Compound	Space group	Case	Functional	Remark	Result	observed
Mg$_{2}$Zn$_{3}$Se$_{5}$	No. 139	-	r2SCAN+D3(BJ)-ATM	-	formation energy from the elements -0.90 eV per atom	-
Rb2K2Ag2AsP	Pm	-	hybrid DFT (HSE06)	-	mean atomic volume 31.2 A^3/atom	-
CsMgAgS$_{2}$	No. 67	-	TASK	-	calculated minimum direct energy gap 3.936 eV	-
BaCaMo$_{2}$O$_{8}$	No. 82	-	WC	-	electron effective mass m* 2.33 m0	-
PtCu$_{2}$Al$_{2}$	No. 156	-	MS2	-	N(E) within ~0.2 eV of E$_{F}$ 0.318 states/eV per atom	-
tetragonal copper nitroprusside (FeCuC$_{5}$N$_{6}$O)	-	-	PBEsol+U	-	maximum atom-resolved spin moment 0.743 μ_B	-
HfPt3S3Se5	Pm	-	rVV10	-	formation energy from the elements -0.62 eV per atom	-
CaAu2Ge2	I4/mmm	-	PBEsol+D3(BJ)	-	N(E) within ~0.2 eV of E$_{F}$ 0.288 states/eV per atom	-
Cs$_{3}$RbAg$_{2}$P$_{2}$	No. 6	-	r2SCAN+D4+SOC	-	mean atomic volume 33.7 A^3/atom	-
Fr2WOCl5	I4mm	+3% biaxial strain in the (001) plane, other dimensions held	DFT (r2SCAN)	-	elastic strain energy 4.076 meV per atom; mean in-plane normal stress in the tension-positive convention 0.588 GPa	-
Ba$_{3}$Ti$_{2}$O$_{7}$	No. 42	-	hybrid DFT (HSE06)	-	calculated minimum direct energy gap 3.788 eV	-
MnP-type tungsten monophosphide	-	+4.5% biaxial strain in the (001) plane, other dimensions held	WC	-	calculated band gap E$_{g}$ 0.00 eV	unstrained WP (Pnma): band gap = 0 eV (a metal, no gap)
Hf$_{2}$Ge	No. 140	+3% uniaxial strain along [100]	rev-vdW-DF2	doubtful	N(E) within ~0.2 eV of E$_{F}$ 0.375 states/eV per atom	-
AlInNb$_{2}$O$_{8}$	No. 8	-	DFT (LDA)	-	directional harmonic mean hole mass ⟨1/m$_{h}$*⟩⁻¹ 2.599 m0	-
Tl$_{2}$O$_{6}$BrCl	No. 160	-	MACE-MPA-0 (machine-learned potential)	doubtful: it relaxed to a cell whose proportions differ from the given one's by over 8%	bulk modulus K 18 GPa	-
In$_{4}$P$_{3}$Sb	No. 25	-	DFT (LDA)	-	bulk modulus K 63 GPa	-
Ag2CuPSe4	I-4	-	SCAN0	-	mean atomic volume 23.0 A^3/atom	-
Cs$_{2}$RbRhCl$_{6}$	No. 225	+3% shear strain between [110] and [001]	WC	-	calculated band gap E$_{g}$ 1.71 eV	-
YLiSSe	No. 35	-	hybrid DFT (HSE06)	without LO-TO splitting	maximum zone-center phonon frequency (no LO-TO splitting) 367 cm-1	-
MgHgZnSe3	Cm	-	DFT (r2SCAN)	-	directional harmonic mean hole mass ⟨1/m$_{h}$*⟩⁻¹ 0.307 m0	-
GaAlNAs	No. 156	-	DFT (r2SCAN)	-	c-axis resistivity scaling figure of merit (ρ$_{0λ}$) 105.6 10⁻¹⁶ Ω m²	-
KNbO$_{3}$ (potassium metaniobate)	No. 38	+3.38% shear strain between [001] and [100]	evGW0@r2SCAN	-	calculated band gap E$_{g}$ 3.84 eV	-
Ga$_{6}$N$_{3}$PAs$_{2}$	No. 157	-	DFT (r2SCAN)	-	mean atomic volume 16.3 A^3/atom	-
KC$_{2}$O$_{2}$	No. 12	-	DFT-PBEsol	-	formation energy from the elements -1.09 eV per atom	-
PbFe$_{2}$I$_{6}$	No. 12	-	r2SCAN+rVV10	-	min. optical phonon freq. at Γ (imag. as negative) 27.94 cm-1	-
NaTlS	No. 156	-	hybrid DFT (HSE06)	-	calculated band gap E$_{g}$ 2.19 eV	-
Mg$_{2}$Cd$_{3}$S$_{4}$Se	No. 160	-	DFT-PBEsol	-	directional harmonic mean hole mass ⟨1/m$_{h}$*⟩⁻¹ 0.421 m0; shear modulus (VRH average) 17.02 GPa; Hill Young's modulus E$_{H}$ 46.44 GPa; C11 86.33 GPa; C12 45.95 GPa	-
monoclinic ordered CuAlSe0.5S0.5Te	#5	-	DFT (r2SCAN)	-	mean Al–neighbor distance (4 nearest neighbors) 2.486 Å	-
Ge	P42/mnm	-	DFT-PBEsol	without LO-TO splitting	maximum zone-center phonon frequency (no LO-TO splitting) 288 cm-1	Ge (diamond, Fd-3m): highest zone-centre phonon = 300.7 cm⁻¹ (single crystal, 298 K, Raman scattering)
MgCuAl$_{4}$	No. 12	-	TASK	-	N(E) within ~0.2 eV of E$_{F}$ 0.320 states/eV per atom	-
V$_{2}$Fe	No. 164	at 2.5 GPa	DFT-PBEsol	-	mean atomic volume 11.6 A^3/atom	-
Ca$_{3}$SnF$_{2}$	No. 63	-	PET-MAD-S 1.6 (machine-learned potential)	-	mean atomic volume 23.2 A^3/atom	-